Simulation summary

Compound & Symmetry & Case & measured & Functional & Result \\
\hline
Co$_2$Ni$_3$Pt$_2$ & C2/m & under uniaxial strain of +2.4% in the [010] direction & - & DFT-PBEsol & lattice constant a 8.030 Å; lattice constant b 3.680 Å; lattice constant c 5.725 Å; density 13.58 g/cm³; mean distance to the nearest neighbour 2.527 Å; shortest distance from Ni to its first shell of neighbours 2.521 Å \\
1T-vanadium disulfide & P-3m1 & under an applied pressure of 4.5 GPa & VS2 (P-3m1) at ambient pressure: a = 3.23 Å & r²SCAN+D3(BJ) & lattice constant a 3.134 Å; lattice constant c 5.492 Å; density 4.090 g/cm³; mean distance to the nearest neighbour 2.316 Å; shortest distance from S to its first shell of neighbours 2.316 Å; longest distance from S to its first shell of neighbours 2.316 Å \\